## La₃Cu₄P₄O₂(101) surface (I4/mmm), 11.8 Å slab
MACE-MPA-0 (machine-learned potential) results
surface energy per unit area: 0.90 J m⁻²

## VIrGa(101̄0) surface (P6̄2m), 12.4 Å slab
HISS results
theoretical Eg: 0.00 eV

## CdHgZnSe₃(010) surface (Cm), 8.4 Å slab
PET-OMat-S (machine-learned potential) results
surface energy per unit area: 0.20 J m⁻²

## ScNiSn (F-43m), (110) surface, 4.3 Å film
PET-OMat-S (machine-learned potential) results
surface energy per unit area: 1.18 J m⁻²

## MgAgLa4HgSn (Pmmm)
PET-OMAD-S (machine-learned potential) results
remark: doubtful: it relaxed to a cell whose proportions differ from the given one's by over 8%
mean atomic volume: 28.3 Å^3/atom

## Ba₂Pd₆AlSb(112̄0) surface (R3̄m), 13.7 Å slab
r2SCAN+SOC results
remark: doubtful: it includes the strain energy of another functional's geometry
surface energy per unit area: 0.86 J m⁻²

## WP2 (Cmc21), Zn substituting for W, 1 in 12
r2SCAN+D3(BJ)+SOC results
D(E) averaged from about 0.4 eV below to about 0.4 eV above EF: 0.210 states/eV per atom

## MgCd₂Se₃(010) surface (Imm2), 19.2 Å slab
HSEsol results
IP: 6.60 eV

## ordered MoSe₀.₂₅Te₁.₇₅ (Cm), V_Mo[0] defect (site 4 of 4), 24-atom cell, chemical potentials of the pure elements
rVV10 results
formation energy E_f: 2.79 eV

## CuSiO3 (Pmma), Te substituting for Cu, 1 in 8
DSH results
remark: not the ground state; doubtful
theoretical largest energy gap near the Fermi level: 3.208 eV
experiment: undoped CuSiO3 (dehydrated dioptase, R-3): band gap 3.52 eV (powder, 300 K, UV-VIS reflectance)

## ZrTaO₄ (P2₁/c)
r²SCAN results
shortest nearest-neighbor distance: 2.005 Å

## AgP₂VS₆, 2D form
PET-OMat-S (machine-learned potential) results
remark: not the ground state
formation energy from the elements: -0.40 eV atom⁻¹

## Zr₂Ge(100) surface (I4/mmm), 7.8 Å slab
r2SCAN+rVV10 results
work function φ: 3.64 eV

## ordered Mg₀.₇₅Cd₀.₂₅Se (P4̄3m)
DFT-LDA results
mean atomic volume: 26.3 Å^3/atom

## TiCrCl₆, 2D form
HSE results
maximum local spin moment: 2.977 μ_B

## Ti₆CoCu(100) surface (I4/mmm), 4.2 Å slab
GGA-PBEsol results
D(E) averaged from about 0.2 eV below to about 0.2 eV above EF: 1.282 states/eV per atom